When a (0 0 1) slab of BaCo2P2 (space group I4/mmm, #139) is calculated with DFT-r2SCAN, the work function Φ is 1.9 eV.
We ran PBEsol ΔSCF, scaled to measurement on Sr2Hf3O8 (space group C2/m, #12) and found that its estimated E_abs (Ce³⁺, lowest 4f→5d) is 3.85 eV.
When MnTaO4 (space group P-1) is calculated with DFT-HSE06, the maximum local moment m_max is 3.30 μB, the net magnetization is 0.00 T and the E(lowest non-FM order) − E(FM) is -17 meV per magnetic atom.
We ran DFT-HSE06 on Cu2MgSnTe4 (space group I-42m, #121) and found that its calculated lowest direct bandgap is 0.91 eV and its bandgap calculated with spin–orbit coupling (SOC) is 0.68 eV.
We ran DFT-r2SCAN on GdMgPd (space group P-62m, #189) and found that its density ρ is 7.24 g cm⁻³, its E_compound − E_competing phases is -15 meV/atom, its cohesive energy E_c is 3.92 eV per atom and its density of states at the Fermi level is 0.64 per eV per atom.
We ran DFT-r2SCAN on a (2 1 0) slab of ZrMnGe (space group Pnma, #62) and found that its E_ad of F using r²SCAN is -2.06 eV.
When the (001) surface of Y5S7 (space group C2/m) is calculated with r2SCAN+rVV10, the surface energy per unit area is 0.8 J m-2.
We ran DFT-r2SCAN on LaNdAl6 (space group P-6m2, #187) and found that its elongation of the Wulff shape is 1.2, its flatness of the crystal's equilibrium form is 1, its percentage area of the main crystallographic form in the equilibrium habit is 46 %, its Wulff-averaged surface energy is 1.17 J m-2, its formation energy of a 5-nanometer particle is -0.280 eV per atom and its degree of sphericity of the equilibrium crystal habit is 0.95.